HfW₃O₈ in C222, #21 by WC (remark: doubtful: it includes the strain energy of another functional's geometry) => E_f -2.24 eV/atom
LaRuAl in C2/m by MACE-MPA-0 (machine-learned potential) => G_Hill 34.76 GPa, Hill Young's modulus E_H 84.46 GPa, Poisson's ratio (Voigt–Reuss–Hill average) 0.215, longitudinal sound velocity v_l (polycrystalline) 3.823 km/s, speed of sound (shear waves, polycrystal) 2.304 km/s, θ_D from the mean sound velocity 268.4 K
Ni₂InSn in Ama2, #40, at 4 GPa by MS0 => mean density of states in a window of roughly ±0.2 eV centred on E_F 0.463 states/eV per atom
IrAgCu2Al4 in P3m1, -1.6% uniaxial strain along [0001] by MN12-L => mean density of states in a window of roughly ±0.2 eV centred on E_F 0.227 states/eV per atom
KMgIrCl₆ in P312, #149 by DFT-PBEsol (remark: doubtful) => electron effective mass m* 3.92 m_e
MnCo2Pd8 in C2/m by MACE-MPA-0 (machine-learned potential) => G_Hill 59.48 GPa, Hill Young's modulus E_H 158.6 GPa, Poisson's ratio (Voigt–Reuss–Hill average) 0.333, longitudinal sound velocity v_l (polycrystalline) 4.749 km/s, speed of sound (shear waves, polycrystal) 2.376 km/s, θ_D from the mean sound velocity 324.1 K
cubic TiS₂ in Fd3̄m, #227, +2% biaxial strain in the (110) plane by DFT (r2SCAN) => mean atomic volume 20.3 A^3/atom; vs lab value: unstrained TiS2 (C2/m): volume = 39.12 Å³/atom (diffraction)
PtSSe in P3m1, #156, at 6 GPa by rev-vdW-DF2 => calculated energy gap 0.00 eV
FeCo2Ni in P4/mmm, on the lattice of WCo2Ni by DFT-PBEsol => net magnetic moment μ 1.63 μ_B/atom
CaCd₂P₂ in P3̄m1, #164, +2% biaxial strain in the (0001) plane by DFT (LDA) => ΔE vs. the undeformed cell 7.758 meV per atom, average in-plane normal stress (+ tensile, − compressive) 2.947 GPa
OII-HfO₂, +2% uniaxial strain along [010], other dimensions held by DFT (r2SCAN) => mean distance to the closest neighbouring atom 2.124 Å, d_min(Hf–first shell) 2.119 Å, distance from Hf to its farthest first-shell neighbor 2.599 Å
Mo₂WPt₆Cu₃ in Cmmm, #65, -1% biaxial strain in the (001) plane by PET-OMat-S (machine-learned potential) => mean atomic volume 14.5 A^3/atom